First-principles data

compound; symmetry; case; method; result; measured
CHf₂In MAX phase; P6₃/mmc; -; DFT-PBE; "lattice constant a 3.327 Å; lattice constant c 14.89 Å; density 11.26 g/cm³; mean distance to the nearest neighbour 2.495 Å; shortest distance from Hf to its first shell of neighbours 2.275 Å; longest distance from Hf to its first shell of neighbours 2.275 Å"; a = 3.308 Å (powder, X-ray diffraction), density = 11.57 g/cm³ (theoretical density from lattice parameters)
AsBrNaY; R3m; under an applied pressure of 4 GPa; DFT (LDA); "lattice constant a 4.035 Å; lattice constant c 19.55 Å; density 4.818 g/cm³; mean distance to the nearest neighbour 2.775 Å; shortest distance from Na to its first shell of neighbours 2.791 Å; longest distance from Na to its first shell of neighbours 2.938 Å"; -